First-principles data

[DFT (r2SCAN)] AgZn2(PO4)2 (space group Pmna, No. 53): atomic volume = 13.4 A^3/atom
[r2SCAN+rVV10] CsCo2Se2 (space group I4/mmm, No. 139): atomic volume = 22.7 A^3/atom
[DFT (r2SCAN)] ThTaO3(BO3) (space group Cmcm, No. 63): atomic volume = 13.2 A^3/atom
[DFT (r2SCAN)] CaTi2O5 (space group C2/m, No. 12): atomic volume = 11.3 A^3/atom
[DFT (r2SCAN)] KMn3O6 (space group Cm): atomic volume = 14.0 A^3/atom
[r2SCAN+rVV10] HfBeZn (space group Immm, No. 71): atomic volume = 14.7 A^3/atom
[DFT (r2SCAN)] tungsten dinitride (WN2) (space group P6_3/mmc, No. 194): atomic volume = 9.5 A^3/atom; vs experimental value: WN2 (R-3m): volume = 13.18 Å³/atom (diffraction)
[DFT (r2SCAN)] Ta3Ni3B2P (space group P-62m): atomic volume = 11.6 A^3/atom
[DFT (r2SCAN)] CaCd2P2 (space group P-3m1): atomic volume = 22.4 A^3/atom; vs experimental value: volume = 22.28 Å³/atom (diffraction)
[DFT (r2SCAN)] Co6AsP2 (space group Amm2, No. 38): atomic volume = 11.2 A^3/atom
[DFT (PBE)] HfSiO4 (space group P6422): atomic volume = 13.2 A^3/atom; vs experimental value: HfSiO4 (I41/amd): volume = 10.73 Å³/atom (diffraction)
[DFT (r2SCAN)] PdS2O7 (space group P21/c): atomic volume = 13.2 A^3/atom